## Sc2HfCdC in P4/mmm
PET-OMAD-S (machine-learned potential) results
Voigt–Reuss–Hill shear modulus: 75.00 GPa
modulus of elasticity (Hill average): 182.9 GPa
C11: 202.0 GPa
C12: 49.87 GPa
C13: 55.73 GPa
C33: 258.8 GPa

## SrSc2O4 in Ama2
DD-r²SCANH results
calculated minimum direct band gap: 6.494 eV

## Na3AsS4 in I-43m
GGA-PBEsol results
remark: without LO-TO splitting
maximum zone-center phonon frequency (no LO-TO splitting): 393 cm^-1

## Lu2SiSe in P4/mmm
r²SCAN results
calculated E_g: 0.00 eV

## Sc2NiAg in P4/mmm
HSE results
mean density of states in a window of roughly ±0.2 eV centred on E_F: 0.569 states/eV per atom
mean magnitude of the group velocity on the Fermi surface: 6.007 10⁵ m/s
Voigt–Reuss–Hill shear modulus: 38.11 GPa
modulus of elasticity (Hill average): 100.9 GPa
C11: 162.6 GPa
C12: 53.70 GPa

## MgCd2Se3 in P-3m1
HSE results
calculated E_g: 1.03 eV

## Li2MgZnSb2 in P-4m2
SOGGA results
remark: without LO-TO splitting
maximum zone-center phonon frequency (no LO-TO splitting): 353 cm^-1

## Hf2CuSn in P4/mmm
optPBE-vdW results
mean density of states in a window of roughly ±0.2 eV centred on E_F: 0.788 states/eV per atom
mean magnitude of the group velocity on the Fermi surface: 3.725 10⁵ m/s

## TiVO4 in Pnc2
GGA-PBEsol results
atomic volume: 9.8 Å³/atom

## Co4N in Pm-3m, +3% biaxial strain in the (111) plane
AM05 results
mean density of states in a window of roughly ±0.2 eV centred on E_F: 1.376 states/eV per atom
spin polarisation in the vicinity of the Fermi level: -78.09 %
maximum local spin moment: 1.910 Bohr magnetons
energy relative to the unstrained structure: 19.09 meV/atom
⟨σ_∥⟩ (tension positive): 10.03 GPa
experiment: Co4N (Pm-3m): ordered moment 1.43 μB (film, for Co, 300 K, XMCD)

## Nb6MoW2Pt3 in Immm
SG4 results
atomic volume: 16.4 Å³/atom

## Pt3Au2 in P-3m1, (11-20) biaxial strain, ε = +2%
mBEEF results
calculated E_g: 0.00 eV

## AgPdSn in R-3m
PET-OMAD-S (machine-learned potential) results
ΔE_f: -0.23 eV atom⁻¹

## Cu2AlGaO4 in P-6m2, 2/2 superlattice
PET-MAD-S 1.6 (machine-learned potential) results
atomic volume: 10.4 Å³/atom

## Cd2HgMg2S5 in R3m
HISS results
electron effective mass m*: 0.21 m0

## paramontroseite VO2 in Pnma, +3.6% shear deformation between [001] and [100]
GGA-PBEsol results
remark: without LO-TO splitting
maximum zone-center phonon frequency (no LO-TO splitting): 649 cm^-1
experiment: unstrained VO2 (low-temperature phase, P21/c): highest zone-centre phonon 710 cm⁻¹ (infrared-active, E perpendicular to a_m, infrared spectroscopy)

## RhCu5 in R32
PET-OMAD-S (machine-learned potential) results
ΔE_f: 0.03 eV atom⁻¹

## Ba4Li3AgAs4 in Imm2, on the lattice of Ba4Li3AgP4
r²SCAN results
remark: doubtful
static dielectric constant ε_0: 20.1

## ZrGeO4 in Cmmm, (010) biaxial strain, ε = -2.25%
rigid-ion Morse (force field) results
atomic volume: 10.6 Å³/atom
experiment: unstrained ZrGeO4 (I41/a): volume 10.41 Å³/atom (diffraction)

## CsCl-type AlCo
r²SCAN results
remark: doubtful
atomic volume: 11.3 Å³/atom

## BaInCu2 in R3m
GGA-PBEsol results
bulk modulus B: 48 GPa

## Hf2N2Te in Immm
r²SCAN results
atomic volume: 19.0 Å³/atom

## GaAlPSb in Pmm2
GGA-PBEsol results
calculated minimum direct band gap: 0.316 eV

## BeO in P42/mnm, +2.4% biaxial strain in the (100) plane, other dimensions held
r²SCAN results
energy relative to the unstrained structure: 12.24 meV/atom
⟨σ_∥⟩ (tension positive): 11.49 GPa